Simulation summary

At the GGA-PBEsol level, the (110) surface of TiTaSi4 (F222) (6.3 Å film) shows a N(E) within ~0.2 eV of E_F of 0.650 states/eV per atom.
At the r²SCAN level, Si substituting for C in Zr2CN (R-3m) (1 in 8) shows a lattice parameter a of 3.325 Å, a lattice constant c of 32.52 Å, an average distance from the dopant site to its 6 nearest neighbors of 2.476 Å and a volume change per atom of 2.992 %.
At the GGA-PBE level, the (100) surface of tetragonal WSi2 (I4/mmm) (6.5 Å film) shows a N(E) within ~0.2 eV of E_F of 0.708 states/eV per atom.
At the r²SCAN level, a neutral Vac_{O} center (site 1 of 6) in ZnSiO₃ (Cm, #8) (40-atom host supercell) (remark: doubtful: it relaxed to a cell whose proportions differ from the given one's by over 8%) shows a theoretical largest eigenvalue gap in the neighborhood of the Fermi level of 1.913 eV and a theoretical occupied-unoccupied gap of 1.913 eV.
According to revPBE, the (001) facet of MnP-type NiSi (film thickness 13.8 Å) has a theoretical band-gap energy of 0.00 eV. As measured, bulk NiSi (Pnma) has a band gap of 0 eV (a metal, no gap).
At the GGA-PBE level, fluorite CaF₂ shows a lattice parameter a of 5.509 Å. In the lab, it shows a = 5.464 Å (298 K).
At the r²SCAN level, the (110) facet of VTiCN (P4/mmm, #123) (film thickness 10.4 Å) shows an E_vac − E_F of 3.71 eV.
At the PBE+rVV10L level, Ti3SnS8 (P-3m1) shows a N(E) within ~0.4 eV of E_F of 0.203 states/eV per atom.
According to GGA-PBE, a neutral Co-on-Ti antisite in TiNbCo4 (F-43m) (24-atom cell) has a mean outward relaxation of the nearest neighbours around the defect of -0.037 Å and a displacement d_max of the most displaced host atom of 0.168 Å.
According to r²SCAN, the (0001) facet of α-quartz GeO₂ (P3₁21, #152) (film thickness 7.7 Å) (remark: doubtful: it includes the strain energy of another functional's geometry) has a surface energy per unit area of 0.92 J/m^2.
According to GGA-PBE, a neutral Vac_{Al} center in ordered LiGa₀.₅Al₀.₅O₂ (C2/m, #12) (32-atom host supercell) has a net spin magnetic moment per cell of 3 Bohr magnetons and a largest single-site spin moment (m_max) of 0.398 Bohr magnetons.
At the LDA level, the (010) surface of CaHfSi2 (Amm2) (6.0 Å film) shows a total density of states (TDOS) at E_F of 0.842 states/eV per atom.